Compound  Space group  System  Method  Remark  Computed band gap [eV]  experimental value
alpha-Sr2VO4  I4/mmm  -1% (100) biaxial strain  OFR2  -  0.00  Sr2VO4 (I4/mmm): band gap = 0.2 eV (film, optical conductivity)
lead manganese chloride PbMn2Cl6  P-31m  +2% [0001] uniaxial strain  r2SCAN  -  3.00  -
Hg2Cd3Se4Te  Imm2  -2% biaxial strain in the (100) plane  HSE06  -  0.53  -
lanthanum nickel sulfide LaNi2S4  I41/a  treated as non-magnetic  PBEsol  -  0.00  -
C8H6S2  P21/c  -  CAM-B3LYP  doubtful: the k-points may have missed a band edge, or a crossing of bands  6.24  -
TaNbTe  P4mm  -  vdW-DF-cx  -  0.00  -
lanthanum titanium antimonide La3TiSb5  P63/mcm  -  HSE06  -  0.00  -
Pr2Zr2O5S2  I4/mmm  at a pressure of 2.5 GPa  r2SCAN  doubtful: the gap is so narrow that the bands may be crossed or inverted  0.11  -
intermetallic CoPt5Cu4  P4/mmm  -  HSE06  -  0.00  -
FeIrAs  P-62m  -  LDA  -  0.00  -
MgCd5S3Te3  P3m1  same cell size and shape as MgHg5S3Te3  r2SCAN  -  0.51  -
scandium silver chromium oxide ScAgCr2O8  I-4m2  -  revM06  -  3.83  -
ZnTl3AsSe4  P1  +0.5% (001) biaxial strain  HSEsol  -  0.68  -
cation-ordered orthorhombic zinc titanium nitride  -  -  SG4  -  2.32  -
tetragonal zinc orthotitanate  -  -  HSEsol  -  4.13  Zn2TiO4 (cubic inverse spinel, Fd-3m): optical gap = 3.56 eV (direct Tauc plot, phase assigned within multiphase powder, diffuse reflectance Tauc plot)
L12 Pd3Sn  Pm-3m  +3% biaxial strain in the (111) plane  AK13  -  0.00  -